Ge2Th in Cmmm, (111) facet / r²SCAN+rVV10 / work function 3.8 eV
Ag3Ca3F18InLa2 in P3 / PBE0 / volume 13 Å³/atom
BiI2LaO2 in Pmma / HSE06 / theoretical least direct gap 3.60 eV
ScAlB4 in P6/mmm / r²SCAN+rVV10 / net moment 0.0 μB/atom
N5NaTa3 in Cmcm, compare: mixture / LDA / volume in LDA 11.37 Å³ per atom / formation energy in LDA -1.275 eV per atom; vs experiment: volume 11.69 Å³/atom (diffraction)
Ca7F16Y in Fm-3m, (110) facet / r²SCAN / surface energy 0.5 J/m2
Al8BaCu4 in I4/mmm / r²SCAN+rVV10 / volume 16 Å³/atom
Te2Y7 in Pnma / r²SCAN+rVV10 / energy of formation -0.7 eV/atom
HfO32Sn3Ti12 in C2, (10-1) facet / r²SCAN / surface energy 1.6 J/m2
CsCl-type AuCd / r²SCAN / net moment 0.0 μB/atom
Mg3SiTe16Zn12 in I-4m2 / r²SCAN / net moment 0.0 μB/atom
IrLaSb in Pnma / r²SCAN / net moment 0.0 μB/atom